With HSE, we obtain for Ca3SnF2 in Cmcm (at 1.5 GPa) a calculated smallest direct gap of 1.528 eV.

With HSE, we obtain for LaYScAlO₆ in R3 (+1.6% biaxial strain in the (0001) plane, other dimensions held) a calculated smallest direct gap of 5.978 eV.

Calculations on LaInWO6 in P312 with DFT-LDA yield a calculated smallest direct gap of 2.714 eV.

With r²SCANh, we obtain for HfMnO₄ (hafnium manganese oxide) in P2₁/c a calculated smallest direct gap of 2.089 eV and a largest spin moment on one atom of 2.885 μB.

With HSE06+D3, we obtain for PbZnTe₂ (lead zinc telluride) in R3m (+2% biaxial strain in the (0001) plane, other dimensions held) a calculated smallest direct gap of 1.119 eV, an energy relative to the unstrained cell of 5.899 meV/atom and a mean in-plane stress, positive in tension of 1.310 GPa.

With HSE12s, we obtain for Mg3Cd2ZnTe6 in P-4m2 (+1.5% uniaxial strain along [001]) a calculated smallest direct gap of 2.366 eV.

Calculations on Ag₂HgSiSeTe₃ in Cm with HSE yield a calculated smallest direct gap of 0.836 eV.

With rSCAN, we obtain for beta-tridymite SiO2 in P63/mmc (+1.5% shear strain between [11-20] and [0001]) a calculated smallest direct gap of 6.066 eV. As measured, unstrained SiO2 (P42/mnm) has an optical gap of 8.75 eV (single crystal, 290 K, optical absorption threshold).

Calculations on Rb₂CuCl₃ (rubidium copper chloride) in I4/mmm with HSEsol yield a calculated smallest direct gap of 3.712 eV and a hole mass (harmonic mean over directions) of 2.273 m_e.

Calculations on rocksalt yttrium(III) nitride in Fm-3m with HLE17 yield a calculated smallest direct gap of 1.167 eV. When it is measured, the smallest direct gap is 1.45 eV (powder, optical absorption edge).

Calculations on B3 beryllium monosulfide (-2% biaxial strain in the (001) plane) with GGA-PBEsol yield a calculated smallest direct gap of 5.458 eV.

With HSE06+D3, we obtain for C₁₄H₆Mn₂O₆ in P-1 (at 6 GPa) a calculated smallest direct gap of 4.011 eV.